GGA-PBEsol run on WTi3O8 [Pmm2], neutral O vacancy (site 4 of 6), 24-atom cell, from the pure elements finished: formation energy = 4.42 eV
BLYP run on In3AlAs2Sb2 [P1], neutral Sb vacancy (next to 1 Al and 3 In), 32-atom cell, from the pure elements (remark: doubtful: it includes the strain energy of another functional's geometry) finished: formation energy = 1.43 eV
r²SCAN run on Sn2Ba3 [P4_32_12] finished: cell parameter a = 6.667 Å, cell length c = 18.06 Å, density ρ = 5.375 g/cc, mean nearest-neighbour (NN) spacing = 3.336 Å, minimum interatomic distance = 2.975 Å
r2SCAN+SOC run on IrRuCaSi2 [I-4m2] finished: density of states within about 0.2 eV of the Fermi energy = 0.470 states/eV per atom
GGA-PBEsol run on InRhZrMg [F-43m] finished: mh* (harmonic average over directions) = 0.777 m₀, G_VRH = 48.49 GPa, polycrystalline Young's modulus (Hill) = 129.0 GPa, elastic stiffness constant C11 = 154.0 GPa, elastic stiffness constant C12 = 113.2 GPa
PBEsol+DMFT run on CoFe2Mn6 [Immm] finished: maximum long-time d-shell magnetic moment in the paramagnetic phase = 1.493 Bohr magnetons, maximum instantaneous local moment of a d shell = 2.405 Bohr magnetons
r2SCAN+D3(BJ) run on Mo4S5Se2Te [P3m1] finished: cell parameter a = 3.244 Å, cell length c = 25.43 Å
r2SCAN+D3(BJ) run on NbO2I [Pnma], isolated sheet, 1 ML finished: absorptance of the freestanding film at 589 nm = 1.838 %, absorptance of the freestanding film at 193 nm = 17.89 %
HSE06 run on kagome V3KSb5, arsenic substitutional on antimony (As_Sb) (3-fold site), 1 out of 15 finished: density of states within about 0.4 eV of the Fermi energy = 0.453 states/eV per atom
PET-OMat-S (machine-learned potential) run on Mg2RuPt9 [P4/mmm], Co substituting for Ru, 1 in 4 finished: energy of substitution = -0.54 eV
HISS run on Bi2Ba5O2 [C2/m], (010) facet, 8.3-Å-thick slab finished: ionization energy = 2.43 eV
GW (G0W0@r2SCAN) run on Ba2ZrTiO6 [P4mm] finished: calculated largest energy gap near the Fermi level = 4.119 eV, calculated occupied-unoccupied gap = 4.119 eV [measured: Ba2ZrTiO6 (alloy, Pm-3m): band gap = 3.3 eV (diffuse reflectance)]